DFT results

Calculations on MgRu2V [#123] with r²SCAN yield a bulk modulus of 180 GPa.

With r²SCAN, we obtain for BaCaGeO4 [#11] a bulk modulus of 64 GPa.

Calculations on GdFeO3-type O3TiY with r2SCAN+U yield a bulk modulus of 188 GPa. Experimentally, it has a bulk modulus of 163 GPa (GdFeO3-type perovskite, isothermal, from high-pressure compression).

Calculations on NbCoRuIr [Pmmm] with r²SCAN yield a bulk modulus of 259 GPa.

With r2SCAN+rVV10, we obtain for La5SbTe4 [I4/mmm] a bulk modulus of 60 GPa.

With r2SCAN+U, we obtain for B4Mo3O12Sr [#1] a bulk modulus of 161 GPa.

With r²SCAN, we obtain for CrN [#71] a bulk modulus of 267 GPa. When CrN (Pnma) is measured, the bulk modulus is 243 GPa (zero-pressure modulus from compression).

Calculations on N4OTi5 [#71] with r²SCAN yield a bulk modulus of 280 GPa.